{"compound": "CFeO₆SeTl", "space_group": "No. 1", "method": "r²SCAN+U+rVV10", "formation energy [eV/atom]": -1.29}
{"compound": "As₂₀OsRe₈Si", "space_group": "No. 12", "method": "r²SCAN+rVV10", "magnetic moment [μB/atom]": 0.00}
{"compound": "MnO₄Sc₂(310) surface", "space_group": "No. 227", "method": "r²SCAN+U", "surface energy [J/m2]": 1.52}
{"compound": "AlRbSi", "space_group": "No. 129", "method": "r²SCAN+rVV10", "volume [Å³/atom]": 26.2}
{"compound": "Hf₂MgN₄Ti", "space_group": "No. 164", "method": "r2SCAN", "magnetic moment [μB/atom]": 0.00}
{"compound": "hcp In", "method": "r²SCAN+rVV10", "volume [Å³/atom]": 25.8, "observed": "In (I4/mmm): volume 26.14 Å³/atom (diffraction)"}
{"compound": "Ge₈Se₂₄Si₃Zr(111̄) surface", "space_group": "No. 1", "method": "r²SCAN+rVV10", "surface energy [J/m2]": 0.53}
{"compound": "Zn2TiO4", "space_group": "R-3", "method": "r²SCAN+rVV10, averaged at 300 K", "mean hole mass [mₑ]": 4.11}
{"compound": "MgWO4", "space_group": "P-1", "method": "r2SCAN", "volume [Å³/atom]": 13.2, "observed": "MgWO4 (P2/c): volume 11.00 Å³/atom (diffraction)"}
{"compound": "AsB₂P", "space_group": "No. 33", "method": "DD-RSH-CAM with spin-orbit coupling", "theoretical excess of the least direct gap over the band gap by DD-RSH-CAM [eV]": 0.00}
{"compound": "C₂HfScTi", "space_group": "No. 164", "method": "r2SCAN", "shear modulus [GPa]": 98, "Young's modulus [GPa]": 239}
{"compound": "Pb2MoO5", "space_group": "Cc", "method": "HSE06+D3", "theoretical least direct gap [eV]": 3.16, "theoretical band gap with spin-orbit coupling [eV]": 2.92, "density [g/cm³]": 8.36, "energy above competing phases [meV/atom]": 69, "observed": "Pb2MoO5 (C2/m): band gap 4.25 eV (single crystal, optical absorption edge), density 7.1 g/cm³ (single crystal)"}
{"compound": "C₃SeTi₄", "space_group": "No. 166", "method": "r2SCAN", "mean surface energy of the equilibrium shape [J/m²]": 1.09, "share of the equilibrium shape on its main form of face [%]": 62, "flatness of the equilibrium shape": 1.98, "elongation of the equilibrium shape": 1, "sphericity of the equilibrium shape": 0.78, "formation energy of a 5 nm particle [eV per atom]": -0.915}
{"compound": "OPb", "space_group": "No. 129", "method": "DD-r²SCANH with spin-orbit coupling", "theoretical band gap [eV]": 2.72, "observed": "band gap 1.9 eV (litharge (α, tetragonal))"}
{"compound": "F₂₀O₄SiTe₄", "space_group": "No. 82", "system": "scheme: MBD, parts: molecules", "method": "HSE06+TS (on r²SCAN+rVV10's structures)", "lattice energy in HSE06+TS [kJ/mol]": 68.5}
{"compound": "BaCa₂O₃", "space_group": "No. 164", "method": "r²SCAN, averaged at 300 K, over all directions", "mean hole mass [mₑ]": 1.61}